Simulation summary

Q: What does DFT (PBEsol) give for Cd5HgTe6 (P3m1)?
A: The second-order elastic constant C33 is 70.75 GPa, the second-order elastic constant C44 is 11.36 GPa, the ν (Hill average) is 0.351, the polycrystalline longitudinal sound velocity is 3.102 km/s, the S-wave velocity of the polycrystalline material is 1.488 km/s and the Θ_D (elastic) is 153.4 K.

In experiments on Te (P3121), the C33 is 72.2 GPa (trigonal, adiabatic), the C44 is 31.4 GPa (trigonal, adiabatic), the Poisson's ratio is 0.33 (hexagonal), the longitudinal speed of sound is 2610 m/s (hexagonal, 293 K), the transverse speed of sound is 1.41 km/s (polycrystal, 98% dense, ultrasonic pulse-echo) and the Debye temperature is 153 K (low temperature limit).
Task: estimate the DFT (PBE) result for t-Te.
Answer: second-order elastic constant C33 65.01 GPa, second-order elastic constant C44 30.16 GPa, ν (Hill average) 0.213, polycrystalline longitudinal sound velocity 2.615 km/s, S-wave velocity of the polycrystalline material 1.580 km/s and Θ_D (elastic) 159.5 K